{"compound": "Zr2Ag2Tl3Sn", "space_group": "Fmmm", "method": "HISS", "calculated band gap [eV]": 0.00}
{"compound": "Ta4RhSn", "space_group": "I422", "method": "HSE06", "remark": "without LO-TO splitting", "highest Γ-point phonon frequency [cm-1]": 295}
{"compound": "WTiS4", "space_group": "Cm", "method": "r²SCAN+D3(BJ)", "E_form [eV atom⁻¹]": -1.13}
{"compound": "FeRh2Te4", "space_group": "P-1", "method": "HSE06", "volume [A^3/atom]": 22.9}
{"compound": "Ag2Cu3CoSn2", "space_group": "Pm", "method": "PBEsol", "volume [A^3/atom]": 15.0}
{"compound": "NaAc2FeO6", "space_group": "Fm-3m", "method": "PBEsol", "remark": "not the ground state", "E_form [eV atom⁻¹]": -2.47}
{"compound": "InGa2AlP4", "space_group": "I-4", "method": "PBEsol", "hole conductivity effective mass (directional harmonic mean) [m_e]": 0.236, "G_VRH [GPa]": 44.84, "VRH-averaged elastic modulus E [GPa]": 113.4, "C11 [GPa]": 122.0, "C12 [GPa]": 60.00}
{"compound": "cubic Laves phase ZrFe2", "system": "biaxial ε∥ = -1.5%, (001) plane", "observed": "ZrFe2 (Fd-3m): net moment 1.15 μB/atom (at 4.2 K, from the saturation magnetisation, on a single crystal)", "method": "LDA", "net magnetization [μB per atom]": 0.92}
{"compound": "Fr8ZrSnTe8", "space_group": "Amm2", "method": "PET-MAD-S 1.6 (machine-learned potential)", "frequency of the lowest Γ-point optical mode (negative values denote imaginary frequencies) [cm-1]": 11.84}
{"compound": "Sr6Pt2Au", "space_group": "P-31m", "system": "+1.2% biaxial strain in the (0001) plane", "method": "PBEsol", "energy relative to the unstrained structure [meV per atom]": 1.541, "average of the two in-plane principal stresses (tension taken as positive) [GPa]": 0.526}
{"compound": "CdHgZn4S6", "space_group": "P3m1", "method": "HSE06", "volume [A^3/atom]": 21.9}
{"compound": "Cs2La2Bi2S", "space_group": "I4/mmm", "system": "on the lattice of Cs2Lu2Bi2S", "method": "r2SCAN", "N(E) within ~0.2 eV of EF [states/eV per atom]": 0.416}